Within GGA-PBE, Ni7Pt2Al7 (R-3m) is found to have a formation energy of -0.63 eV/atom.

SrLu2SnO6 (P21) was studied in r²SCAN, where its volume equals 13.2 Å³/atom.

Tl4Ca3O9 (C2/m) was studied in HSE, where its calculated band gap equals 1.69 eV.

TlCaSiF7 (Cmcm) was studied in r²SCAN, where its magnetic moment equals 0.00 μB/atom.

Within r2SCAN+DMFT on the frontier bands at 600 K, BaSrVO4 (P4/nmm) (bands: r2scan, kelvin: 600) is found to have an instantaneous local moment along one axis by DMFT on the frontier bands of 0.99 μB.

Within the RPA on the volume (on PBEsol's orbitals), Cs4SnTe2Se (Cm) is found to have a volume by the RPA of 49.34 Å³ per atom.

Within diffusion Monte Carlo on cohesion (with LDA's fixed nodes), beta-tellurium trioxide is found to have a cohesive energy by diffusion Monte Carlo of 3.23 eV per atom.

Li2Hg2O3 (Cmcm) was studied in r²SCAN, where its volume equals 14.9 Å³/atom.

Within r²SCAN, CsNiSn2O6 (C2/m) (remark: the magnetic order is undecided) is found to have a magnetic moment of 0.10 μB/atom.

Within GGA-PBE, Gd2Pt17 (P-6m2) is found to have a formation energy of -0.40 eV/atom.

Pd2PbSn3 (Fmm2) was studied in GGA-PBEsol, where its formation energy equals -0.34 eV/atom.

Ac6PtI10 (P-1) was studied in HSE, where its calculated least direct gap equals 0.70 eV.

Within r²SCAN, SrPdAs (P6_3/mmc) is found to have a volume of 23.7 Å³/atom.

Within r²SCAN, cesium permanganate (CsMnO4) (I4_1/amd) (no spin) is found to have a volume of 19.1 Å³/atom. Experiment gives CsMnO4 (Pnma) a volume of 19.32 Å³/atom (diffraction).

PbTc2O6 (P4/mmm) was studied in r²SCAN, where its formation energy equals -1.49 eV/atom.

Within r2SCAN+D4, ordered BiSbTe0.5S2.5 (P-1) is found to have a volume of 27.4 Å³/atom.